compound & space group & functional & remark & result & experiment \\
\hline
As₄Ga₄InP & I4̄, #82 & r2SCAN & - & net magnetization 0.0 μ_B/atom & - \\
As₂CsLiMn₂ & P4/nmm, #129 & r2SCAN+rVV10 & - & mass density 4.86 g/cm^3; E_hull (compound itself excluded from the hull) 22 meV per atom; cohesion energy 3.24 eV per atom & - \\
calcium ferrite-type magnesium aluminium oxide & Pnma, #62 & r2SCAN & - & net magnetization 0.0 μ_B/atom & - \\
BCr₂Re & Cmcm, #63 & r2SCAN & - & ΔEf -0.2 eV per atom & - \\
K4Na2Al2H11 & P4mm & r2SCAN & - & mass density 1.68 g/cm^3; cohesion energy 2.33 eV per atom & - \\
Bi₂OSr₄ & I4/mmm, #139 & HSE06 & - & theoretical energy gap 1.4 eV & - \\
CdCl₂IRb & P4/mbm, #127 & r2SCAN & - & mass density 4.15 g/cm^3; E_hull (compound itself excluded from the hull) 46 meV per atom; cohesion energy 2.65 eV per atom & - \\
CoCsF₅Pd & Imma, #74 & r2SCAN+U & - & maximum local moment m_max 2.64 μ_B; saturation magnetic polarisation Js 0.00 T; FM stabilisation energy against the most favourable competing order -3 meV per magnetic atom & - \\
Au₇K₂Rb & Cmmm, #65 & r2SCAN & - & volume 27 Å³/atom & - \\
FLuSe & P4/nmm, #129 & HSE06 & - & theoretical energy gap 2.0 eV & - \\
Ni₈Zn & I4/mmm, #139 & r2SCAN & - & maximum local moment m_max 0.68 μ_B; saturation magnetic polarisation Js 0.57 T; Fermi-level spin polarization magnitude 71 %; FM stabilisation energy against the most favourable competing order 46 meV per magnetic atom & - \\
orthorhombic silicon diphosphide & Pnma, #62 & DD-RSH-CAM & - & theoretical energy gap 2.2 eV & optical gap 2.06 eV (5.5 K, A-exciton photoluminescence) \\
AgS₄ & C2/c, #15 & PBE & - & net magnetization 0.0 μ_B/atom & - \\
Mn2Fe2Co & P4/nmm & r2SCAN & - & net magnetization 0.0 μ_B/atom & - \\
NaCl & C2/m & r2SCAN & - & net magnetization 0.0 μ_B/atom & - \\
Ac₄Bi₄CsLaS₂ & P3̄m1, #164 & optB86b-vdW & - & mass density 7.68 g/cm^3; E_hull (compound itself excluded from the hull) 26 meV per atom & - \\
BrClF₂Pb₂ & P2₁/m, #11 & r2SCAN & - & K0 46 GPa & - \\
chromium heminitride & Pnnm, #58 & PBE & - & ΔEf -0.4 eV per atom & Cr2N (P-31m): formation enthalpy -125.52 kJ/mol (single crystal, 298.15 K, adopted from combustion calorimetry and nitrogen equilibrium pressures) \\
lithium orthothioborate & R3m, #160 & r2SCAN & - & mass density 1.70 g/cm^3 & - \\
Al₃NiRu₂U₃ & P6̄2m, #189 & r2SCAN & - & mass density 10.75 g/cm^3; E_hull (compound itself excluded from the hull) 49 meV per atom; cohesion energy 5.41 eV per atom; DOS at the Fermi level 0.41 per eV per atom & - \\
ZrPtGa & Pnma & r2SCAN & - & net magnetization 0.0 μ_B/atom & - \\
CsO₈P₃ & P1, #1 & r2SCAN & - & net magnetization 0.0 μ_B/atom & - \\
AcI₂NSr & C2/m, #12 & r2SCAN+rVV10 & - & net magnetization 0.0 μ_B/atom & - \\
calcium diamide & I4₁/amd, #141 & r2SCAN & - & high-frequency dielectric constant ε∞ (r2SCAN) 2.85 & - \\
Be₂CrTi & P4/mmm, #123 & r2SCAN & - & volume 12 Å³/atom & - \\
GdPt5B2 & C2/m & r2SCAN & the magnetic order is undecided & maximum local moment m_max 6.99 μ_B; saturation magnetic polarisation Js 0.00 T; Fermi-level spin polarization magnitude 0.0 %; FM stabilisation energy against the most favourable competing order -2 meV per magnetic atom & - \\
Co₂LiS₄ & Fd3̄m, #227 & r2SCAN & - & net magnetization 0.0 μ_B/atom & - \\
AgCd & P31m, #157 & r2SCAN & - & mass density 9.76 g/cm^3; E_hull (compound itself excluded from the hull) -7 meV per atom; cohesion energy 2.04 eV per atom; DOS at the Fermi level 0.22 per eV per atom & - \\
SiAs & P2/m & r2SCAN & - & volume 28 Å³/atom & - \\
O₈P₂RbTa & C2/m, #12 & HSE06 & - & theoretical minimum direct band gap 5.20 eV & - \\
CCe₃Ge & Pm3̄m, #221 & r2SCAN & - & mass density 7.09 g/cm^3; E_hull (compound itself excluded from the hull) 38 meV per atom; cohesion energy 5.20 eV per atom; DOS at the Fermi level 0.62 per eV per atom & - \\
Al₂CNTi₄ & P3̄m1, #164 & r2SCAN & - & volume 13 Å³/atom & - \\